At the RPBE level, LaBiAl2O6 (R32) shows a volume of 11.4 Å³ per atom. According to r2SCAN, InAu2 (P6_3/mmc) has a volume of 19.1 Å³ per atom. According to PBE, Nb2CP (P3m1) has a volume of 16.9 Å³ per atom. Measurements on Ni (Fm-3m) find a volume of 10.94 Å³/atom (293 K, diffraction). At the r2SCAN level, Ni (Fm-3m) shows a volume of 10.6 Å³ per atom. At the MACE-MPA-0 (machine-learned potential) level, ZnNb2Se6 (P42/mnm) shows a volume of 23.8 Å³ per atom. According to PET-OMat-S+D3(BJ) (machine-learned potential), BAl3N4 (Cm) has a volume of 9.2 Å³ per atom. According to GFN1-xTB (tight binding), PbSi5C4Ge2 (P3m1) has a volume of 16.3 Å³ per atom. At the PBEsol level, BeZnSTe (Cm) (+1.6% biaxial strain in the (001) plane) shows a volume of 20.7 Å³ per atom. At the MACE-MPA-0+D3(BJ) (machine-learned potential) level, In3GaP3As (Ima2) shows a volume of 25.1 Å³ per atom. According to PBE, TiZrSi4 (F222) has a volume of 15.5 Å³ per atom. At the PET-OMat-S (machine-learned potential) level, Ta2Nb (P-3m1) shows a volume of 18.3 Å³ per atom. At the PBEsol level, Sn2Pd2Eu (P4/nmm) (-1.5% biaxial strain parallel to (100)) shows a volume of 21.7 Å³ per atom.